DFT results

| Compound | Space group | Case | Theory | Remark | Volume per atom [A^3/atom] | lab value |
|---|---|---|---|---|---|---|
| high quartz (silica) | - | [0001] axis strained uniaxially by +2.4% | hybrid DFT (HSE06) | - | 13.7 | unstrained SiO2 (P6222): volume = 13.23 Å³/atom (diffraction) |
| NaAc2FeO6 | Fm-3m | - | DFT (r2SCAN) | not the ground state | 12.5 | - |
| Bi4 Br2 Ru1 | I4/m | (110) in-plane biaxial strain of +2% | r2SCAN+D3(BJ) | doubtful: the cells may differ in a second way, such as a distortion that only some of them made, so their differences needn't come from the stated change | 32.0 | - |
| Cu9Zn2Ge | P4/mmm | - | optB88-vdW | - | 12.6 | - |
| TaMnCoAl | F-43m | +2.4% biaxial strain in the (110) plane | hybrid DFT (HSE06) | - | 13.2 | - |
| Fe3 Pd4 Ru1 Sc8 | I4/mmm | at p = 12 GPa | DFT (PBEsol) | - | 14.8 | - |
| Al2 Ga3 Zr3 | Pmmm | - | PET-OMat-S (machine-learned potential) | - | 18.5 | - |
| SrBi2O6 | P-31m | at 5 GPa | PET-OMAD-S (machine-learned potential) | - | 15.0 | SrBi2O6 (P-31m) at ambient pressure: volume = 15.77 Å³/atom (diffraction) |
| Al2 Mo2 Ta1 W3 | C2 | (001) in-plane biaxial strain of -1% | DFT (r2SCAN) | - | 15.4 | - |
| C12H16Cl2AuN4O2 | P-1 | at p = 8 GPa | r2SCAN+D3(BJ) | - | 7.7 | - |
| α-quartz germania | - | - | DFT (PBEsol) | - | 13.6 | volume = 13.53 Å³/atom (diffraction) |
| rock-salt mercury selenide | Fm-3m | - | PET-OMat-S (machine-learned potential) | - | 24.5 | HgSe (F-43m): volume = 28.07 Å³/atom (diffraction) |